Calculated properties

With r²SCAN+rVV10, we obtain for Mg3ZnO4 (Pm-3m) a volume of 9.3 A^3/atom. In the lab, Ir (Fm-3m) at ambient pressure shows a volume of 14.15 Å³/atom (diffraction). With MACE-MPA-0 (machine-learned potential), we obtain for iridium (Ir) (under 12 GPa pressure) a volume of 14.0 A^3/atom. With PET-OMat-S (machine-learned potential), we obtain for tetragonal Cd3In (I4/mmm, #139) (under 8 GPa pressure) a volume of 20.6 A^3/atom. Calculations on tetragonal CoNiSi4 (P4/mmm, #123) with GFN1-xTB (tight binding) yield a volume of 14.2 A^3/atom. With EAM (force field), we obtain for rhombohedral PtNiCu2 (R-3m, #166) a volume of 12.1 A^3/atom. Experiment gives unstrained KNbO3 (P4mm) a volume of 12.98 Å³/atom (diffraction). Calculations on tetragonal perovskite potassium metaniobate (uniaxially strained by +0.8% along [100]) with GGA-PBE yield a volume of 13.5 A^3/atom. In experiments on NiSi2 (Fm-3m), the volume is 13.17 Å³/atom (diffraction). Calculations on fluorite-type nickel disilicide with GGA-PBE yield a volume of 13.5 A^3/atom. As measured, BPO4 (I-4) has a volume of 10.38 Å³/atom (diffraction). With PET-OMAD-S (machine-learned potential), we obtain for cristobalite-like boron orthophosphate a volume of 10.7 A^3/atom. In the lab, unstrained KHF2 (I4/mcm) shows a volume of 13.68 Å³/atom (diffraction). With GGA-PBEsol, we obtain for α-potassium hydrogen fluoride (I4/mcm, #140) (uniaxially strained by +0.75% along [110]) a volume of 13.4 A^3/atom. In experiments on unstrained BAs (F-43m), the volume is 13.63 Å³/atom (diffraction). With GFN1-xTB (tight binding), we obtain for hexagonal boron monoarsenide (BAs) (P6_3/mmc, #194) ((0001) plane strained biaxially by -0.5%) a volume of 16.9 A^3/atom. With GGA-PBEsol, we obtain for monoclinic ordered Sn0.4Si0.6 (C2/m, #12) a volume of 25.1 A^3/atom. With r²SCAN, we obtain for orthorhombic Ga3AsSb2 (Imm2, #44) a volume of 26.7 A^3/atom. When Cs2NaYCl6 (Fm-3m) is measured, the volume is 30.97 Å³/atom (diffraction). With GGA-PBE, we obtain for Cs2NaYCl6 (Fm-3m) a volume of 32.0 A^3/atom. With SevenNet-l3i5 (machine-learned potential), we obtain for monoclinic CoPd3Ni2 (C2/m, #12) (uniaxially strained by -1.5% along [001]) a volume of 13.4 A^3/atom. With GGA-PBE, we obtain for trigonal AuAg2In (P3m1, #156) a volume of 19.4 A^3/atom. Calculations on WMo2N3 (P-3m1) with r²SCAN yield a volume of 10.0 A^3/atom. Calculations on monoclinic ordered Ta1.5Nb0.5TiC3 (C2, #5) (under 20 GPa pressure) with optB88-vdW yield a volume of 10.3 A^3/atom. Calculations on tetragonal ordered W0.5Mo0.5O3 (P4/mmm, #123) (under 2.5 GPa pressure) with GGA-PBEsol yield a volume of 13.6 A^3/atom. In experiments on RbCuO (I4/mmm), the volume is 22.04 Å³/atom (diffraction). With MACE-MPA-0 (machine-learned potential), we obtain for RbCuO (I4/mmm) (started as I4/m) a volume of 23.0 A^3/atom. With GGA-PBEsol, we obtain for cubic CoMn (Pm-3m, #221) a volume of 11.1 A^3/atom. With MACE-MPA-0 (machine-learned potential), we obtain for monoclinic ordered Si2.5Ge0.5N4 (Pm, #6) a volume of 10.9 A^3/atom. When unstrained BaZrO3 (Pm-3m) is measured, the volume is 14.73 Å³/atom (diffraction). Calculations on cubic BaZrO3 (Pm-3m) (+0.8% biaxial strain in the (110) plane) with rigid-ion Morse (force field) yield a volume of 14.9 A^3/atom. As measured, AgI (P6mm) has a volume of 34.45 Å³/atom (diffraction). Calculations on cubic silver monoiodide (AgI) (Pm-3m, #221) with MS2 yield a volume of 26.9 A^3/atom. With LDA, we obtain for tetragonal Ge2CO2 (I-4m2, #119) ((001) plane strained biaxially by +0.5%) a volume of 11.4 A^3/atom. With PET-OMAD-S (machine-learned potential), we obtain for trigonal TiVMoN3 (P3m1, #156) (under 4.5 GPa pressure) a volume of 9.0 A^3/atom. With r²SCAN, we obtain for trigonal In6Sb5N (P31m, #157) ((0001) plane strained biaxially by -3.6%) a volume of 29.3 A^3/atom. Calculations on tetragonal ordered PbHf0.5Ti0.5O3 (I4/m, #87) ((001) plane strained biaxially by -1.6%) with PET-MAD-S 1.6+D3(BJ) (machine-learned potential) yield a volume of 12.7 A^3/atom. With GGA-PBEsol, we obtain for trigonal Ru3Co6Cu5 (P3m1, #156) (uniaxially strained by +0.5% along [0001]) a volume of 11.5 A^3/atom. As measured, FeSi2 (P4/mmm) has a volume of 12.88 Å³/atom (diffraction). Calculations on FeSi2 (P4/mmm) with PET-OMat-S (machine-learned potential) yield a volume of 12.5 A^3/atom. Calculations on rhombohedral K2Mn3PdO6 (R-3m, #166) with PBE+U yield a volume of 17.6 A^3/atom. With PET-OMat-S (machine-learned potential), we obtain for rhombohedral ordered Ga0.2Al0.8P (R3m, #160) a volume of 20.9 A^3/atom. Calculations on tetragonal CsLiZnF4 (P4/mmm, #123) with GGA-PBE yield a volume of 17.2 A^3/atom.